crystal, symmetry, case, method, result, observed
CdHg2MgTe4, I-42m, -, r2SCAN+rVV10, formation energy -0.46 eV/atom, -
titanium trialuminide, I4/mmm, -, r²SCAN, formation energy -0.44 eV/atom, "TiAl3 (γ, I4/mmm): formation enthalpy = -142.3 kJ/mol"
O4Sc3(2 1 1) surface, Fd-3m, -, GGA-PBEsol, surface energy 1.27 J/m2, -
C6Nb5Sc(01-14) surface, P-3m1, -, r²SCAN, work function 3.65 eV, -
Hg3S4Zn, I-42m, "temperature: 600, bands: hse06, carriers: holes, doping: 19", phonons at Γ and the response to a field (r2SCAN+rVV10), "static permittivity, as AMSET was given it 19.0; polar phonon's effective energy 21 meV", -
GeSi, R-3m, -, r²SCAN, density 3.91 g/cm³; energy above competing phases 14 meV/atom; cohesive energy 4.26 eV/atom, -
ThPo4Te, Cmcm, -, r2SCAN+D4, formation energy -0.59 eV/atom, -
Li2NiO3, C2/m, temperature: 300, r2SCAN+U, lattice thermal conductivity in its best direction at 300 K by the Boltzmann equation in r2SCAN+U 14.79 W/(m K); mean lattice thermal conductivity with one isotope of each element at 300 K by the Boltzmann equation in r2SCAN+U 12.11 W/(m K); share of the heat-carrying phonons' scattering that is by four-phonon collisions at 300 K by the Boltzmann equation in r2SCAN+U 14.6 %; free path beyond which half of the heat is carried at 300 K by the Boltzmann equation in r2SCAN+U 24.5 nm; lattice thermal conductivity along a at 300 K by the Boltzmann equation in r2SCAN+U 14.79 W/(m K); lattice thermal conductivity along b at 300 K by the Boltzmann equation in r2SCAN+U 13.49 W/(m K), -
GeSnTe2, Pmc21, -, r2SCAN+rVV10, lattice thermal conductivity in its best direction at 300 K by the Boltzmann equation in r2SCAN 2.77 W/(m K), -
Sr2Rh4IrB4, Fmmm, -, r²SCAN, shear modulus 92 GPa; Young's modulus 235 GPa, -
InO4SiY(0 1 0) surface, Pnma, -, r²SCAN, surface energy 0.37 J/m2, -
B2 HfRu, Pm-3m, -, r²SCAN, formation energy -0.86 eV/atom, formation enthalpy = -184 kJ/mol (by calorimetry)
CaNi2O4(1 1 1) surface, Pnma, -, r²SCAN, ionization energy 4.93 eV, -
Nb3O12Ta5, P1, -, r²SCAN, lattice thermal conductivity along a at 300 K by the Boltzmann equation in r2SCAN 12.97 W/(m K); lattice thermal conductivity along b at 300 K by the Boltzmann equation in r2SCAN 13.14 W/(m K); lattice thermal conductivity along c at 300 K by the Boltzmann equation in r2SCAN 14.21 W/(m K); free path beyond which half of the heat is carried at 300 K by the Boltzmann equation in r2SCAN 149.1 nm; mean lattice thermal conductivity with one isotope of each element at 300 K by the Boltzmann equation in r2SCAN 13.37 W/(m K); share of the heat-carrying phonons' scattering that is by four-phonon collisions at 300 K by the Boltzmann equation in r2SCAN 1.6 %, -
O4SiSn7, P-4, -, "Meep, on r2SCAN", wire-grid extinction ratio at 365 nm 29.4 dB; wire-grid transmittance at 365 nm 65 %, -
aluminum nitride, Fm-3m, "temperature: 300, grain: 20", Boltzmann equation in r2SCAN, "mean lattice thermal conductivity at 300 K by the Boltzmann equation in r2SCAN 75.25 W/(m K); lattice thermal conductivity in its worst direction at 300 K by the Boltzmann equation in r2SCAN 75.25 W/(m K); ratio of the best direction's lattice thermal conductivity to the worst's at 300 K by the Boltzmann equation in r2SCAN 1.00; mean width of the phonons, as a share of their frequency, at 300 K by the Boltzmann equation in r2SCAN 0.81 %; share of the lattice thermal conductivity that is tunnelling between modes at 300 K by the Boltzmann equation in r2SCAN 0.81 %; mean lattice thermal conductivity in r2SCAN at 300 K in grains of 20 nm 22.6 W/(m K)", AlN (P63mc): thermal conductivity = 285 W/(m K) (300 K)